{"compound": "trigonal LaScTeO6", "space_group": "P-31c", "method": "a search for surface states (r2SCAN)", "computed surface E_g with a semi-local functional [eV]": 2.87}
{"compound": "monoclinic Y4Ga2O", "space_group": "P21/m", "method": "DFT-r2SCAN", "computed E_gap [eV]": 0.00}
{"compound": "tetragonal HgCdS2", "space_group": "P-4m2", "method": "DD-r2SCANH with spin-orbit coupling", "difference between the lowest direct and fundamental band gaps (E_dir − E_g) in DD-r2SCANH [eV]": 0.00}
{"compound": "orthorhombic Rh2Pt", "space_group": "Pnma", "method": "DFT-r2SCAN", "K_0 [GPa]": 281, "measured": "Rh0.66Pt0.33 (fcc solid solution, Fm-3m): bulk modulus = 259 GPa (300 K, synchrotron XRD in diamond anvil cell)"}
{"compound": "BaSe2", "space_group": "C2/c", "method": "r2SCAN+rVV10", "calculated density [g cm⁻³]": 4.96, "ΔE vs. competing phases [meV per atom]": 11, "cohesive energy [eV per atom]": 4.18, "measured": "density = 4.94 g/cm³ (ThC2 type, X-ray diffraction)"}
{"compound": "tetragonal Nb2Al(201) surface", "space_group": "P42/mnm", "method": "DFT-r2SCAN", "vacuum work function [eV]": 3.85}
{"compound": "GaAl2N3", "space_group": "Cmc21", "method": "r2SCAN+rVV10", "K_0 [GPa]": 209}
{"compound": "monoclinic Ti2V3C4", "space_group": "C2/m", "system": "dilute O impurity", "method": "DFT-r2SCAN", "C-site substitutional solution enthalpy of O [eV]": -3.99, "E_sol(O_C) at the solubility limit [eV]": 1.29, "O_C defect relaxation volume ΔV_rel [Å3]": -0.3}
{"compound": "tusionite (MnSn(BO3)2)", "method": "r2SCAN+U (on a learned potential's structures, which DFT didn't relax again where its forces were small, with any size correction from that potential's own relaxations)", "interstitial Cu migration barrier along the lowest-energy path [eV]": 0.208}
{"compound": "tetragonal GeSiS4", "space_group": "I-4", "method": "r2SCAN+rVV10", "calculated density [g cm⁻³]": 2.82, "ΔE vs. competing phases [meV per atom]": -1, "cohesive energy [eV per atom]": 4.09}
{"compound": "orthorhombic MgZnO2", "space_group": "Pmc21", "method": "G0W0 with spin-orbit coupling", "computed E_gap [eV]": 4.70, "measured": "Mg0.5Zn0.5O (alloy): band gap = 4.5 eV (film)"}
{"compound": "HfPd5Si", "space_group": "P4/mmm", "system": "(112) surface", "method": "DFT-r2SCAN", "remark": "on (112), with the saddle 0.68 eV below the gas", "H2O dissociation barrier starting from the gas-phase molecule at the r2SCAN level [eV]": 0.00}
{"compound": "cubic Mo3Co3N", "space_group": "Fd-3m", "method": "r2SCAN+rVV10", "K_0 [GPa]": 264, "measured": "bulk modulus = 350 GPa (powder, X-ray diffraction in a diamond anvil cell)"}
{"compound": "orthorhombic Y2GaSn", "space_group": "Amm2", "method": "r2SCAN+rVV10", "shear modulus G [GPa]": 50, "elastic modulus [GPa]": 123}
{"compound": "orthorhombic NdNiGe", "space_group": "Pnma", "method": "DFT-r2SCAN", "atomic volume [Å³/atom]": 19.0}
{"compound": "dehydroxylated pyrophyllite (Al2Si4O11)", "space_group": "P-1", "system": "interstitial S", "method": "r2SCAN+rVV10, against HSE06's band edges", "E_C − E_D [eV]": 4.59, "acceptor charge transition level referenced to the VBM [eV]": 3.23, "deepest defect level measured from the nearest band edge [eV]": 2.88}
{"compound": "triclinic Cu2ZnSiTeSe3", "space_group": "P1", "system": "neutral Zn vacancy", "method": "DFT-r2SCAN", "ΔM_tot per vacancy [Bohr magnetons]": 0.00}
{"compound": "trigonal HgGeB4C16N16", "space_group": "P-3m1", "method": "HSE06+D3", "computed E_gap [eV]": 5.17}
{"compound": "Hf2Ni3Si", "space_group": "P63/mmc", "system": "(10-13) surface, no spin", "method": "DFT-r2SCAN", "surface energy per unit area [J m-2]": 2.32}
{"compound": "trigonal CaZn2As2", "space_group": "P-3m1", "method": "r2SCAN+rVV10", "K_0 [GPa]": 68}
{"compound": "Sc6CoRu5", "space_group": "Immm", "system": "(001) surface", "method": "DFT-r2SCAN", "surface energy per unit area [J m-2]": 1.94}
{"compound": "Mn2Mo3O8", "space_group": "P63mc", "method": "DFT-r2SCAN", "magnetic moment [μB per atom]": 0.00}
{"compound": "orthorhombic Ni3Pt(031) surface", "space_group": "Pmmm", "method": "DFT-r2SCAN", "vacuum work function [eV]": 4.69}
{"compound": "cubic LiB6(100) surface", "space_group": "Pm-3m", "method": "DFT-r2SCAN", "surface energy per unit area [J m-2]": 1.20}
{"compound": "orthorhombic Pd4PbSb3(011) surface", "space_group": "Imm2", "method": "DFT-r2SCAN", "surface energy per unit area [J m-2]": 0.79}
{"compound": "Hg4CdTeSe4", "space_group": "I-4", "method": "DFT-HSE06", "computed smallest direct gap [eV]": 0.12, "calculated density [g cm⁻³]": 7.40, "ΔE vs. competing phases [meV per atom]": 8}
{"compound": "G-phase Nb6Co16Ge7", "method": "DFT-r2SCAN", "computed E_gap [eV]": 0.00}
{"compound": "monoclinic Sc4SiTe3", "space_group": "P2/c", "method": "DFT-r2SCAN", "K_0 [GPa]": 67}
{"compound": "tetragonal Ca5Ni2Sb", "space_group": "I4/mcm", "method": "DFT-r2SCAN", "computed E_gap [eV]": 0.00}
{"compound": "CdGaON", "space_group": "Pca21", "system": "C on N's site", "method": "the study of a defect (r2SCAN, along one configuration coordinate)", "full width at half maximum of the defect emission at 300 K [eV]": 0.37, "Huang-Rhys factor of the defect": 7.8}
{"compound": "ZrTa3B4", "space_group": "Pmm2", "method": "DFT-r2SCAN", "magnetic moment [μB per atom]": 0.00}
{"compound": "alpha-Pt2Si", "method": "r2SCAN with the RPA's correction", "average E_f of a set of vacancies after RPA correction [eV]": 1.29}